Calculated properties

DFT-LDA gives Al4SbAs3 (P-43m, #215) a Vickers hardness (empirical estimate) of 5.965 GPa, a longitudinal speed of sound in a polycrystal of 5.531 km/s, a transverse speed of sound in a polycrystal of 3.155 km/s and an elastic Debye temperature of 363.1 K.
GGA-PBE predicts that B4PN3 (P-43m) has a Vickers hardness (empirical estimate) of 39.45 GPa, a longitudinal speed of sound in a polycrystal of 13.85 km/s, a transverse speed of sound in a polycrystal of 8.948 km/s and an elastic Debye temperature of 1501 K.
GGA-PBEsol predicts that Ga3BP4 (P-43m, #215) has a Vickers hardness (empirical estimate) of 9.775 GPa, a longitudinal speed of sound in a polycrystal of 6.781 km/s, a transverse speed of sound in a polycrystal of 4.003 km/s and an elastic Debye temperature of 507.0 K.
PET-OMAD-S (machine-learned potential) predicts that zinc-blende AlSb has a Vickers hardness (empirical estimate) of 4.440 GPa, a longitudinal speed of sound in a polycrystal of 4.523 km/s, a transverse speed of sound in a polycrystal of 2.635 km/s and an elastic Debye temperature of 282.7 K. In experiments on it, the Knoop hardness is 4 GPa, the longitudinal speed of sound is 4.85 km/s (298 K), the transverse speed of sound is 2.84 km/s and the Debye temperature is 292 K (referred to 0 K).